DFT results

We ran r2SCAN on Zn5Tl2S8 (I-4m2) and found that its average volume per atom is 22.1 Å3/atom. When SrIn2Se4 (I422) (on the lattice of CaIn2Se4) is calculated with optB88-vdW, the computed direct band gap is 1.700 eV. When HfHgSe₂ (R3̄m, No. 166) is calculated with HSE06 (remark: doubtful: it includes the strain energy of another functional's geometry), the formation energy per atom is -1.14 eV/atom. We ran rev-vdW-DF2 on TiCu₂Al₂ (I4/mmm, No. 139) and found that its magnetization M is 0.16 μB/atom. When ZnTe (P6422) (+2.4% biaxial strain in the (11-20) plane) is calculated with WC, the average volume per atom is 25.6 Å3/atom. Measurements on unstrained ZnTe (F-43m) find a volume of 28.22 Å³/atom (diffraction). When Ca₂Zn₄AlGa₃ (C222, No. 21) is calculated with r2SCAN, the density of states within about 0.4 eV of the Fermi energy is 0.326 states/eV per atom, the GH is 35.72 GPa, the VRH Young's modulus is 90.61 GPa, the ω_max(Γ) of the simulation cell is 262.8 1/cm, the energy relative to the composition-weighted average of CaZn₂Al₂ and CaZn₂Ga₂ in their I4/mmm forms is -1.084 meV atom⁻¹ and the Poisson's ratio (Voigt–Reuss–Hill average) is 0.268. When Zn₄S₂SeTe (Pm, No. 6) (-1.6% [100] uniaxial strain) is calculated with r2SCAN, the unit cell dimension a is 6.433 Å, the lattice parameter b is 4.002 Å, the c is 6.921 Å, the density is 4.960 g/cc, the avg. NN distance rNN is 2.382 Å and the distance from tellurium to the closest atom in its first coordination shell is 2.572 Å. We ran r2SCAN+D3(BJ)-ATM on B₅PAs₃Sb (R3m, No. 160) and found that its effective mass of electrons is 0.31 m_0. We ran r2SCAN on Ge₅SiN₈ (R3̄m, No. 166) and found that its unit cell dimension a is 5.755 Å, its c is 14.07 Å, its density is 6.211 g/cc and its avg. NN distance rNN is 1.904 Å. We ran HSE06 on LuTaS₄ (C2/c, No. 15) (+1% [001] uniaxial strain) and found that its first-shell Lu bond distance (max.) is 2.861 Å and its mean strain normal to the load axis is -0.309 %. We ran evGW0@r2SCAN on Cu₂Ga₄As₂SeS₃ (C2, No. 5) and found that its computed band gap is 0.75 eV. When In₄AsSb₃ (P3m1, No. 156) is calculated with PET-OMat-S (machine-learned potential), the lowest optical phonon frequency at Γ (imaginary shown as negative) is 25.20 1/cm.